formula	symmetry	case	method	remark	CBM effective mass [m_0]	lab value
CdIn2Se2Te2	C2	-	PBE	-	0.10	-
PbCd5S2Se4	Cm	+1.5% uniaxial strain along [010], other dimensions held	PBEsol	-	0.20	-
ZnSc₂Se₂Te₂	C2, #5	-	PBEsol	doubtful	0.59	-
SrBiO2I	Cmcm	-1.5% uniaxial strain along [100], other dimensions held	PBEsol+D3	-	0.52	-
Pb₄SSeTe₂	Fmmm, #69	-	PBE	doubtful	0.16	-
CdCl2-type nickel dichloride	-	-	LDA+U	doubtful	1.77	-
GeP	-	sheet, +2.4% biaxial strain in its plane	PW91	-	0.26	-
Ga₄AlAs₅	I4̄, #82	-	WC	-	0.04	-
Mg₂TiSnO₆	R3, #146	-	mBJ	doubtful	2.33	-
Mo₂S₃Te	Imm2, #44	-	PBE+D3(BJ)	-	0.64	-
zirconium disulphide (ZrS₂)	P2₁/c, #14	-	PBEsol	-	0.55	-
Ba2ZrTiO6	P4/mmm	+2.4% biaxial strain in the (001) plane	PBE	-	0.67	-
Zn₃InGaO₆	R3m, #160	-	PBEsol	-	0.11	Zn3InGaO6 (R-3m): electron mass 0.2 m_e (Seebeck coefficient against carrier density)
Al₄GeO₈	C2/m, #12	-	PBE	-	0.42	-
Sc2InN3	Immm	-	RPBE	-	0.44	-
Sn₃GeO₈	Pmmm, #47	-1% equibiaxial strain in (001)	PBEsol	-	0.19	-
SnSiO₄	P2₁, #4	-	r2SCAN	-	0.58	-
Mg₅Zn₂S₇	Immm, #71	-	vdW-DF-cx	-	0.45	-
Y2O3	R-3c	-1.6% biaxial strain in the (11-20) plane	PBE	-	0.52	-
SnSi₅C₆	C2, #5	+0.8% equibiaxial strain in (100)	PBEsol	-	0.29	-
WMoS₂Te₂	-	2D sheet	GLLB-SC	-	0.46	-
beta-bismuth orthoarsenate	-	-1% equibiaxial strain in (001)	PBE	-	0.59	-
CdZnTe₂	R3m, #160	+1% equibiaxial strain in (0001)	PBE	-	0.06	-
Sr₂HgP₂	Ibam, #72	-	mBJ	-	0.87	-